Within EAM (force field), Ni3Pd2Fe2 (space group No. 12) is found to have a volume of 12 Å³ per atom.

In the lab, C3H4I2O2 (P21/c) at ambient pressure shows a volume of 16.35 Å³/atom (130 K, diffraction). C3H4I2O2 (space group No. 14) (at 1 GPa) was studied in HSE06+D3, where its volume equals 15 Å³ per atom.

NiSrSO6 (space group No. 149) (+1% biaxial strain in the (0001) plane) was studied in r2SCAN, where its volume equals 12 Å³ per atom.

Bi9Cd4Sr9 (space group No. 55) (+2% biaxial strain in the (010) plane) was studied in MACE-MPA-0 (machine-learned potential), where its volume equals 36 Å³ per atom.

CdMg2S2Te (space group No. 36) was studied in PBEsol, where its volume equals 26 Å³ per atom.

ordered Al1.5Ga0.5S2Te (space group No. 8) was studied in PBEsol, where its volume equals 25 Å³ per atom.

Sn3Ni2La9 (space group No. 164) was studied in SG4, where its volume equals 29 Å³ per atom.

PbIn4Ge3Te4 (space group No. 6) was studied in r2SCAN+D3(BJ), where its volume equals 33 Å³ per atom.

ordered Hf3Te0.75S0.25 (space group No. 1) (+2.4% biaxial strain in the (001) plane) was studied in CHGNet 0.3.0 (machine-learned potential), where its volume equals 22 Å³ per atom.

HgCuAgGeS4 (space group No. 82) was studied in HSE06, where its volume equals 22 Å³ per atom.

ordered Al0.5Ga0.5AsN2 (space group No. 82) was studied in PET-OMat-S (machine-learned potential), where its volume equals 13 Å³ per atom.

Experiment gives unstrained VRu (Pm-3m) a volume of 13.37 Å³/atom (diffraction). B2 VRu (space group Pm-3m) (+2.4% uniaxial strain along [111]) was studied in CHGNet 0.3.0 (machine-learned potential), where its volume equals 14 Å³ per atom.

Within PET-OMat-S+D3(BJ) (machine-learned potential), Bi4Te2S (space group No. 166) is found to have a volume of 32 Å³ per atom.

Within rVV10, SnFI (space group No. 62) is found to have a volume of 27 Å³ per atom.

Within PBEsol, In2Ge2S7 (space group No. 227) is found to have a volume of 20 Å³ per atom.

In the lab, unstrained Pd3Nb (I4/mmm) shows a volume of 15.01 Å³/atom (diffraction). Within PBEsol, alpha-Pd3Nb (-2.4% biaxial strain in the (001) plane) is found to have a volume of 15 Å³ per atom.

Within r2SCAN, ordered Hf0.25Zr1.75N2O (space group No. 44) is found to have a volume of 18 Å³ per atom.

GaPtV (space group No. 63) (-1.5% uniaxial strain along [010]) was studied in PBEsol, where its volume equals 14 Å³ per atom.

Within PBEsol, PdIrLa (space group No. 74) (+1.5% biaxial strain in the (001) plane) is found to have a volume of 19 Å³ per atom.

ordered La2GeS0.5Se0.5 (space group No. 65) (at 0.5 GPa) was studied in PBEsol, where its volume equals 27 Å³ per atom.

ordered Ge0.5Si0.5O2 (space group No. 216) was studied in HSE06, where its volume equals 19 Å³ per atom.

ordered Mg0.25Zn0.75Se (space group No. 12) was studied in HSE06, where its volume equals 20 Å³ per atom.

ordered Mg0.25Zn0.75Se0.75Te0.25 (space group No. 38) was studied in HSE06, where its volume equals 25 Å³ per atom.

Within PBEsol, Ta2Nb9 (space group C2/m) (+4.5% uniaxial strain along [001]) is found to have a volume of 18 Å³ per atom.

Within LDA, YbCo2Ga2 (space group I4/mmm) is found to have a volume of 15 Å³ per atom.

Within PBEsol, NiPt6Fe5 (space group No. 65) is found to have a volume of 13 Å³ per atom.

ZnCaGe (space group No. 194) was studied in r2SCAN, where its volume equals 22 Å³ per atom.

Within LDA, PtVTiS6 (space group No. 8) is found to have a volume of 17 Å³ per atom.

GaCd2LiSe3S (space group No. 8) (Cm order with 67% unlike pairs) was studied in PBEsol, where its volume equals 25 Å³ per atom.

Ag2CsP (space group No. 141) was studied in MACE-MPA-0 (machine-learned potential) (remark: doubtful: it relaxed to a cell whose proportions differ from the given one's by over 8%), where its volume equals 38 Å³ per atom.

Within PBEsol, InScCS (space group No. 10) (+1.5% uniaxial strain along [001]) is found to have a volume of 16 Å³ per atom.

Pd7Pb (space group Fm-3m) (at 2 GPa) was studied in EAM (force field), where its volume equals 16 Å³ per atom.